DFT results

Compound & Space group & Case & Method & Remark & Result & experimental value \\
\hline
Ir$_{2}$In$_{3}$ & - & film with its surfaces parallel to the (0001) planes, thickness ≈ 11 Å, Ga substituted for the outermost In & HSE06 hybrid DFT & - & vacuum work function 4.81 eV & - \\
MnPd4CuNi3 & Fmm2 & - & DFT (PBEsol) & - & average distance from Ni to its 12 nearest neighbors 2.601 Å & - \\
Sr$_{2}$Zn$_{3}$O$_{5}$ & Immm, no. 71 & (010) slab, 8.4 Å thick & DFT (PBEsol) & - & ionization energy 4.44 eV & - \\
AgInSe2O8 & C2/m & - & HSE06 hybrid DFT & - & mean atomic volume 15.6 Å3/atom & - \\
Ag$_{4}$Hg$_{2}$Sn$_{2}$S$_{5}$ClSe$_{2}$ & Cm, no. 8 & pair in the far arrangement & PET-OMat-S (machine-learned potential) & - & pair binding energy (negative = bound) 0.098 eV & - \\
silver aluminium sulfide & P3m1, no. 156 & Te substitutional on Al, doped with 25% tellurium & r2SCAN meta-GGA & - & calculated width of the largest electronic gap close to E$_{F}$ 0.562 eV; calculated E$_{LUMO}$ − E$_{HOMO}$ 0.000 eV & undoped AgAlS2 (I-42d): band gap 3.13 eV (single crystal, room-temperature gap) \\
NpP & Fm-3m & - & DFT-LDA & - & density of states within about 0.4 eV of the Fermi energy 3.053 states/eV per atom; spin polarisation in the vicinity of the Fermi level 81.42 %; maximum local spin moment 3.002 Bohr magnetons & ordered moment 1.8 μB (NaCl type, for Np, smaller of two moments in 3+3- structure) \\
Pt$_{6}$Cu$_{5}$Al & Cmmm, no. 65 & (010) slab, 17.6 Å thick & DFT (PBEsol) & - & vacuum work function 5.22 eV & - \\
Ba$_{2}$AuCu & Amm2, no. 38 & - & HSE06 hybrid DFT & - & calculated VBM–CBM gap 0.00 eV & - \\
kesterite CZTSe & - & Li substitutional on Cu (site 1 of 2), 1/8 substitution & r2SCAN meta-GGA & - & calculated width of the largest electronic gap close to E$_{F}$ 0.339 eV; calculated E$_{LUMO}$ − E$_{HOMO}$ 0.217 eV & undoped Cu2ZnSnSe4 (I-4): band gap 0.98 eV (powder, diffuse reflectance) \\
Tl$_{3}$OAt & P6$_{3}$/mmc, no. 194 & - & DD-r2SCANH & - & calculated width of the largest electronic gap close to E$_{F}$ 2.161 eV; calculated E$_{LUMO}$ − E$_{HOMO}$ 2.161 eV & - \\
MgSc$_{2}$HfO$_{6}$ & R3, no. 146 & neutral vacancy on the Sc sublattice (site 1 of 2), supercell of 40 atoms & OFR2 & - & total magnetization of the cell 2.999 Bohr magnetons; maximum local spin moment 0.566 Bohr magnetons & - \\
Nb2MnFe2Al & Cmcm & - & rev-vdW-DF2 & - & net magnetization 0.65 μB per atom & - \\
Ca$_{2}$Mg$_{3}$Au$_{2}$Ga & Cm, no. 8 & (010) slab, 10.9 Å thick & DFT (PBEsol) & doubtful & density of states within about 0.2 eV of the Fermi energy 0.566 states/eV per atom & - \\
Nb$_{5}$Cr & Cmmm, no. 65 & (010) slab, 20.0 Å thick & r2SCAN+rVV10 & doubtful: the k-mesh, or the interpolation on it, may be too coarse & vacuum work function 4.66 eV & - \\
BaPtAl$_{2}$ & R3m, no. 160 & neutral vacancy on the Ba sublattice, vs. pure elements, 32 atoms/cell & HSE06 hybrid DFT & doubtful: it includes the strain energy of another functional's geometry & formation energy 1.72 eV & - \\
Sc$_{2}$Co$_{2}$Zn & Immm, no. 71 & (100) slab, 7.9 Å thick & vdW-DF2 & - & vacuum work function 3.55 eV & - \\
Ga2Al3BN6 & R3 & neutral B vacancy, 48-atom cell, from the pure elements & optB88-vdW & doubtful: it includes the strain energy of another functional's geometry & formation energy 8.03 eV & - \\
Mg$_{2}$LaCd$_{3}$ & Amm2, no. 38 & - & PET-OMat-S (machine-learned potential) & doubtful: the cell and its end members may not have kept one structure & energy of mixing ΔE$_{mix}$ (reference states: MgLa$_{2}$ and MgCd$_{2}$, both in space group I4/mmm) -116.8 meV atom⁻¹ & - \\
CaScTaIr$_{2}$ & I-4m2, no. 119 & (100) slab, 4.3 Å thick & DFT (PBEsol) & - & density of states within about 0.2 eV of the Fermi energy 1.082 states/eV per atom & - \\
BaCuCrTe$_{3}$ & P2$_{1}$/m, no. 11 & (010) slab, 8.4 Å thick & DFT (PBEsol) & - & surface energy 0.51 J/m2 & - \\
CsMg$_{4}$Bi$_{3}$ & P4/mmm, no. 123 & neutral vacancy on the Bi sublattice (4-fold site), supercell of 32 atoms & HISS & doubtful: the run may have ended in a false, metastable or unconverged electronic or spin state & maximum local spin moment 0.023 Bohr magnetons & - \\
2H-molybdenum disulphide & P6$_{3}$/mmc, no. 194 & Pd substitutional on Mo, 1/18 substitution & r2SCAN+D3(BJ) & - & a 3.189 Å; lattice parameter c 12.30 Å; average distance from the dopant site to its 6 nearest neighbors 2.453 Å; atomic volume change ΔΩ/Ω$_{0}$ 0.751 % & - \\
Y3PS2 & P-3m1 & - & OFR2 & - & calculated VBM–CBM gap 0.00 eV & - \\
Mg$_{5}$Y & R32, no. 155 & - & vdW-DF-C09 & - & density of states within about 0.2 eV of the Fermi energy 0.658 states/eV per atom & - \\
MgCdSTe & R3m, no. 160 & (11-20) slab, 6.5 Å thick & N12 & - & electron affinity 3.33 eV & - \\
Ru$_{2}$PtCuAl$_{2}$ & P4/mmm, no. 123 & (110) slab, 4.3 Å thick & vdW-DF-cx & doubtful: it includes the strain energy of another functional's geometry & surface energy 2.21 J/m2 & - \\
W$_{6}$PCl$_{17}$ & Imm2, no. 44 & neutral Cl interstitial, vs. pure elements, 24 atoms/cell & rVV10 & - & formation energy 1.32 eV & - \\
Cs$_{3}$K$_{3}$TeS$_{2}$Se$_{3}$ & R3, no. 146 & - & r2SCAN meta-GGA & - & crystallographic density D$_{x}$ 3.226 g cm⁻³; average nearest-neighbour interatomic distance 2.904 Å; a 9.293 Å; lattice parameter c 19.51 Å; mean nearest-neighbour distance of Te 2.592 Å; mean nearest-neighbour distance of S 2.282 Å & - \\
CaGa$_{3}$Al & I4mm, no. 107 & - & optB88-vdW & - & density of states within about 0.4 eV of the Fermi energy 0.252 states/eV per atom & - \\
CaHgSn & P63mc & (11-20) surface, 9.6 Å film & HSE06 hybrid DFT & - & calculated lowest direct bandgap 0.365 eV & - \\
Ni$_{6}$Sn$_{7}$Bi & Pm, no. 6 & Ga substitutional on Sn (site 5 of 7), 1/14 substitution & r2SCAN meta-GGA & - & density of states within about 0.4 eV of the Fermi energy 0.429 states/eV per atom & - \\